Calculated properties

compound & symmetry & system & theory & remark & result & expt. \\
\hline
S5 Sn3 Te1 & P31m, #157 & - & rVV10 & - & V/N 25.4 Å³ per atom & - \\
In6 Si5 & R-3c, #167 & - & r2SCAN+D3(BJ)-ATM & - & harmonic average of the effective mass of holes over crystal directions 0.207 m₀ & - \\
Ba2 Hf1 O6 Zr1 & P4/mmm, #123 & (001) plane strained biaxially by -1.6% & r²SCAN & without LO-TO splitting & highest optical phonon frequency at Γ 841 1/cm & - \\
La1 N1 Sn1 & P4/nmm, #129 & keeping the LaSnO lattice & HSE06 & - & mean density of states in a window of roughly ±0.2 eV centred on EF 0.685 states/eV per atom & - \\
Cl5 Fr2 O1 W1 & I4mm, #107 & at 4 GPa & PBEsol & - & wavenumber of the lowest-lying optical phonon at the Brillouin zone centre (negative if imaginary) 42.22 1/cm & - \\
wurtzite AlN & P63mc & +1% uniaxial strain along [0001] & r²SCAN & - & wavenumber of the lowest-lying optical phonon at the Brillouin zone centre (negative if imaginary) 246.9 1/cm; average lattice thermal conductivity at 300 K 315.0 W/m-K; lattice contribution to the thermal conductivity normal to the c axis at 300 K 327.8 W/m-K; lattice thermal conductivity in the c direction at 300 K 289.4 W/m-K; Tr(κL)/3 at 300 K with zero isotopic mass variance 315.4 W/m-K & unstrained AlN (P63mc): thermal conductivity = 316 W/(m K) (single crystal, 295 K); unstrained AlN (hexagonal, P63mc): thermal conductivity = 285 W/(m K) \\
chalcopyrite CdGeP2 & - & (001) plane strained biaxially by -1% & HSE06 & - & lattice constant a 5.705 Å; c 10.96 Å; theoretical density 4.599 g/cm3; mean NN distance 2.388 Å; shortest bond length from Cd to its first coordination sphere 2.554 Å; maximum distance from Cd to its first-shell neighbors 2.554 Å & unstrained CdGeP2 (I-42d): a = 5.741, c = 10.775 Å; unstrained CdGeP2 (chalcopyrite, I-42d): density = 4.48 g/cm³ \\
La1 P2 Y1 & P4/mmm, #123 & - & mBEEF & - & V/N 25.5 Å³ per atom & - \\
InScTi2Ag2 & I4mm & - & SevenNet-0 (machine-learned potential) & - & modulus of rigidity (Hill average) 17.74 GPa; aggregate Young's modulus Y (VRH) 49.93 GPa; maximum phonon frequency at Γ (simulation cell) 234.0 1/cm; Poisson's ratio (Voigt–Reuss–Hill average) 0.407; longitudinal sound speed in the polycrystalline material 4.104 km s⁻¹; vt (polycrystal) 1.623 km s⁻¹ & - \\
SrNi2Ge2 & Fmmm & - & MACE-MPA-0 (machine-learned potential) & - & V/N 18.1 Å³ per atom & - \\
1T-PdTe2 & - & under uniaxial strain of -1% in the [11-20] direction & WC & - & mean density of states in a window of roughly ±0.2 eV centred on EF 0.490 states/eV per atom; Fermi-surface average of vF 6.367 10⁵ m/s & - \\
Al1 Ga1 In2 Sb4 & Amm2, #38 & - & PET-OMAD-S (machine-learned potential) & - & B0 44 GPa & - \\
Cd1 S3 Zn2 & P3m1, #156 & at 1.5 GPa & PBEsol & without LO-TO splitting & highest optical phonon frequency at Γ 347 1/cm & - \\
Cr2MoCo & Fm-3m & - & PBEsol & doubtful: a reported test of magnetic order or of stability may not show what is said of it & max. atomic spin moment ms 1.147 μB & - \\
As4 Be1 Cd1 Sn2 & I-4, #82 & - & r²SCAN & - & calculated minimum direct band gap 0.462 eV & - \\
Hf2Zr3Zn & P4/mmm & - & rSCAN & doubtful: it includes the strain energy of another functional's geometry & E_form -0.07 eV per atom & - \\